1. Nb₂W₄C₃N₃ (space group P3m1): PET-OMat-S (machine-learned potential) Voigt–Reuss–Hill shear modulus 200.5 GPa, Young's modulus E in the Hill approximation 502.9 GPa, elastic constant C11 619.7 GPa, elastic constant C12 195.8 GPa, elastic constant C13 177.3 GPa, elastic constant C33 733.7 GPa
2. SrCu₃Ge₄O₁₂ (space group Im3̄): PBEsol (remark: without LO-TO splitting) top zone-centre optical mode 665 cm^-1
3. RbNa₂VO₄ (space group I4̄2m): SCAN+rVV10 (remark: doubtful) directionally averaged hole effective mass (harmonic mean) 3.447 m_e
4. HP1-SiS₂: BLYP+D3 volume per atom 24 Å^3/atom [experiment: SiS2 (I-42d): volume = 21.34 Å³/atom (diffraction)]
5. Ba₂TaPt₄Si₃ (space group P4̄m2): r²SCAN electronic density of states near the Fermi level (within about 0.2 eV) 0.566 states/eV per atom, Voigt–Reuss–Hill shear modulus 42.77 GPa, Young's modulus E in the Hill approximation 114.3 GPa, elastic constant C11 180.5 GPa, elastic constant C12 93.22 GPa, elastic constant C13 88.58 GPa
6. C₆H₈O₂ (space group C2/c), pressure: 8 GPa: PET-OMat-S+D3(BJ) (machine-learned potential) lowest zone-center optical phonon frequency (negative if imaginary) 64.32 cm^-1
7. Pb4Zn3Se7 (space group R3m): SOGGA11 electronic density of states near the Fermi level (within about 0.4 eV) 0.096 states/eV per atom
8. CoNiCu₄Al₄ (space group Cm), pressure: 4.5 GPa: PBEsol volume per atom 13 Å^3/atom
9. Zr3P4 (space group I-43d): SevenNet-l3i5 (machine-learned potential) volume per atom 18 Å^3/atom
10. Cs3GeSb3 (space group Cm): PBEsol heat of formation -0.4 eV per atom
11. Cu₂CrSiSe₄ (space group Pmn2₁), (100) plane strained biaxially by +3.6%: r²SCAN magnetic moment 0.5 μB per atom
12. Te₃As₄ (space group R3̄m), under uniaxial strain of -1.5% in the [0001] direction: BEEF-vdW (remark: doubtful: the k-mesh, or the interpolation on it, may be too coarse) electronic density of states near the Fermi level (within about 0.4 eV) 0.198 states/eV per atom
13. Lu3ScGe4 (space group Cm), +2% biaxial strain in the (010) plane: PBEsol volume per atom 21 Å^3/atom
14. Fe4CoRh (space group F-43m): PBEsol (remark: without LO-TO splitting) top zone-centre optical mode 427 cm^-1
15. NbMnGaC (space group P-6m2): PET-OMat-S (machine-learned potential) heat of formation -0.3 eV per atom
16. Li₃MgPt₄Zn₄ (space group Cm): r²SCAN heat of formation -0.6 eV per atom